BaFeSeO₆ [P312], on the lattice of BaFeTeO6 by GGA-PBEsol -> lowest optical phonon at the zone centre (negative if imaginary) 79.89 cm⁻¹
Sr2OsO6 [P-3] by r²SCAN -> formation energy -2.09 eV/atom
MgGeP2 [I-42d], +2.4% uniaxial strain along [001], other dimensions held by LDA -> calculated band gap 1.39 eV; vs observed: unstrained MgGeP2 (sphalerite, F-43m): band gap = 2.0 eV
NaIF₆ [R3̄] by HLE16 -> hole mass (harmonic mean over directions) 3.981 m_e
Fr2Ga2As2O [C2/m] by GGA-PBEsol -> hole mass (harmonic mean over directions) 1.619 m_e, shear modulus (Hill average) 19.71 GPa, Young's modulus (Hill average) 48.38 GPa, Poisson's ratio (Hill average) 0.227, longitudinal speed of sound in a polycrystal 2.894 km/s
SrNb₂O₆ [C2/m] by vdW-DF-C09 -> volume 14.5 Å³/atom; vs observed: SrNb2O6 (P21/c): volume = 13.18 Å³/atom (diffraction)
Hf₂TiNi [P4mm] by MACE-MPA-0 (machine-learned potential) -> bulk modulus 117 GPa
ZrTi₂CuCd₂ [I4/mmm] by GGA-PBEsol -> volume 17.5 Å³/atom
Mg₄CdZnO₆ [P3̄m1], -1.6% uniaxial strain along [0001] by r²SCAN -> mean lattice thermal conductivity at 300 K 10.56 W/(m K), lattice thermal conductivity across the c axis at 300 K 12.20 W/(m K), mean lattice thermal conductivity at 300 K with a single isotope of each element 10.92 W/(m K)
SrCa₂O₃ [P3̄m1], at 12 GPa by r2SCAN+rVV10 -> volume 13.5 Å³/atom
K₂PtS₂ [Cmc2₁], at 2 GPa by AM05 -> volume 23.5 Å³/atom; vs observed: K2PtS2 (Immm) at ambient pressure: volume = 23.82 Å³/atom (diffraction)
IrCu₃ [Pmm2] by optB88-vdW (remark: doubtful) -> mean Fermi velocity 3.851 10⁵ m/s